Computed values

[WC] TlAu3O6 [C2/m, No. 12], Pb_{Au} (site 2 of 2), substituted fraction x = 1/9 (remark: doubtful): calculated largest spacing between adjacent energy levels near the Fermi level = 0.214 eV
[HSE03] InN [F-43m, No. 216]: calculated largest spacing between adjacent energy levels near the Fermi level = 0.342 eV, calculated energy gap between occupied and unoccupied states = 0.342 eV; vs experiment: band gap 0.61 eV (zincblende, direct)
[HSE06] Ga2Al3As3Sb2 [Imm2, No. 44]: calculated largest spacing between adjacent energy levels near the Fermi level = 1.395 eV, calculated energy gap between occupied and unoccupied states = 1.395 eV
[PBEsol] Sc2InN3 [P2/m, No. 10], Ge_{In}, substituted fraction x = 1/4: calculated largest spacing between adjacent energy levels near the Fermi level = 0.482 eV, calculated energy gap between occupied and unoccupied states = 0.000 eV
[HSE06] WMoSe4 [P-6m2], Ga substituting for W, 1 in 4: calculated largest spacing between adjacent energy levels near the Fermi level = 0.524 eV, calculated energy gap between occupied and unoccupied states = 0.000 eV, largest single-site spin moment (m_max) = 0.107 Bohr magnetons; vs experiment: Mo0.5W0.5Se2 (monolayer, P63/mmc): optical gap 1.63 eV (monolayer, 12 K, photoluminescence)
[HISS] ordered In0.4Al0.6N [R3m, No. 160], neutral V_{Al} (site 2 of 3), 40-site supercell: calculated largest spacing between adjacent energy levels near the Fermi level = 1.031 eV, calculated energy gap between occupied and unoccupied states = 0.944 eV, total magnetization of the cell = 3 Bohr magnetons, largest single-site spin moment (m_max) = 0.697 Bohr magnetons
[optB88-vdW] tetragonal SrHfO3: calculated largest spacing between adjacent energy levels near the Fermi level = 4.155 eV, calculated energy gap between occupied and unoccupied states = 4.155 eV; vs experiment: SrHfO3 (cubic perovskite, Pm-3m): band gap 6.1 eV
[r2SCAN+D3(BJ)-ATM] Hf2Zr2S3Se5 [P1, No. 1], Br_{Se} (site 4 of 5), substituted fraction x = 1/10: calculated largest spacing between adjacent energy levels near the Fermi level = 0.714 eV, calculated energy gap between occupied and unoccupied states = 0.000 eV